Computed values

Pd₇Ti₃ (space group P4/mmm, No. 123), (110) surface by r2SCAN -> work function 4.5 eV
AgF₆₄H₁₆Na₁₅Pt₈ (space group C2, No. 5) by r2SCAN -> net magnetic moment μ 0.0 μB/atom
AgBaFS (space group P4/nmm, No. 129), point defect Oᵢ by the study of a defect in DD-RSH-CAM (with r²SCAN's lattice and size correction) -> donor level below the CBM (DD-RSH-CAM) 2.83 eV, defect acceptor level above the VBM (DD-RSH-CAM) 3.14 eV, distance of the deepest charge transition level from the closer band edge, calculated with DD-RSH-CAM 0.50 eV
fairfieldite (Ca₂Mn(PO₄)₂·2H₂O) by r²SCAN+U+rVV10 -> E_form -2.4 eV atom⁻¹
Mg4In5Ga (space group P-1) by r2SCAN -> D_calc 5.46 g/cm^3, energy above the convex hull of competing phases 40 meV per atom, energy of cohesion 2.26 eV atom⁻¹, total DOS at the Fermi energy 0.37 per eV per atom
CGaTiV (space group P3̄m1, No. 164), point defect Va_Ga×, Ga-rich by r2SCAN -> E_f 2.7 eV
As₄Rb₂Zn₅ (space group Cmcm, No. 63), (100) surface by r2SCAN (remark: on (100), next to As and Zn) -> r2SCAN energy of H₂ fragments coadsorbed on neighboring sites 0.18 eV
InPr₂Te (space group Cmcm, No. 63), point defect v_In×, In-rich by r²SCAN+rVV10 -> E_f 2.5 eV
Ni₂RhZr (space group Cmcm, No. 63) by r2SCAN -> D_calc 9.41 g/cm^3, energy above the convex hull of competing phases 13 meV per atom, energy of cohesion 5.65 eV atom⁻¹, total DOS at the Fermi energy 0.63 per eV per atom
Sc₅Sn₃ (space group P6₃/mcm, No. 193) by r²SCAN+rVV10 -> mean atomic volume 23 Å³/atom; vs experimental value: volume 22.85 Å³/atom (diffraction)
Au9Si2O8(NO3) (space group P1) by r2SCAN -> net magnetic moment μ 0.0 μB/atom
Al₂HgSe₂ (space group R3̄m, No. 166) by HSE06 -> calculated energy band gap 1.8 eV
Ba₃Hf₂Se₇ (space group I4/mmm, No. 139) by r²SCAN+rVV10 -> mean atomic volume 30 Å³/atom
Cu₂SSiTe₃Zn (space group Cm, No. 8), point defect Sb_Si by the study of a defect (r²SCAN, against HSE06's band edges) -> defect formation energy (DFE) with EF at the center of the band gap, under defect-favoring growth conditions 0.98 eV, mid-gap defect formation energy minimised over sites and allowed chemical potentials 0.98 eV
GeMg₂Pt₅ (space group Cmmm, No. 65), (110) surface by r2SCAN -> work function 4.8 eV
zinc blende HgTe, nonmagnetic calculation by r²SCAN+rVV10 -> mean atomic volume 35 Å³/atom; vs experimental value: HgTe (F-43m): volume 33.50 Å³/atom (diffraction)
fergusonite O₄TaY (space group C2/c, No. 15), point defect v_O× by r2SCAN -> change in total cell magnetization due to one vacancy 0.00 Bohr magnetons
Hg₂K₃Pd (space group Immm, No. 71), (011) surface by r2SCAN (remark: perhaps lowered by a distortion) -> γ_surf 0.1 J/m^2
IrPSe (space group P213) by HSE06 -> calculated smallest valence-to-conduction band separation at the same k-point 2.73 eV, calculated energy gap including spin-orbit interaction 2.22 eV
As₄CdMgSi₂ (space group I4̄, No. 82), (100) surface by r2SCAN -> γ_surf 0.9 J/m^2
ScSe3 (space group Cmcm) by r²SCAN+D4 -> G 29 GPa, Young's modulus E 74 GPa
HfLi₂O₆Te (space group R3, No. 146) by r²SCAN+rVV10 -> mean atomic volume 10 Å³/atom
La₃N₆V₂ (space group I4/mmm, No. 139), face: (1 0 0), rich: N by r2SCAN -> minimum surface energy among (100) terminations at the N-rich end of the chemical potential range 1.22 J/m^2, work function Φ of the lowest-energy (100) surface termination at the N-rich limit 2.79 eV
O₇Pa₂Pb₂ (space group Cc, No. 9) by r2SCAN -> D_calc 8.55 g/cm^3, energy above the convex hull of competing phases 62 meV per atom, energy of cohesion 6.36 eV atom⁻¹